First-principles data

With GGA-PBE, we obtain for AgTe3 (Im-3m) (+0.75% uniaxial strain along [111]) a volume of 29.1 Å^3/atom. When unstrained AgTe3 (R3m) is measured, the volume is 28.44 Å³/atom (diffraction). Calculations on delta-gallia (at p = 20 GPa) with PET-OMAD-S (machine-learned potential) yield a volume of 9.2 Å^3/atom. In the lab, Ga2O3 (C2/m) at ambient pressure shows a volume of 10.44 Å³/atom (273 K, diffraction). With GGA-PBEsol, we obtain for titania (No. 154) a cell parameter a of 5.713 Å, a c-axis lattice parameter of 6.275 Å, a crystal density of 2.243 g/cm³ and an avg. NN distance r$_{NN}$ of 1.808 Å. In experiments on TiO2 (phase not stated), the density is 4 g/cm³. Calculations on Co$_3$Cu$_2$ (No. 12) (biaxial ε$_∥$ = -0.8%, (100) plane) with GGA-PBEsol yield a longest Co–neighbour distance in the first coordination sphere of 2.574 Å and a (100) out-of-plane strain of 0.983 %.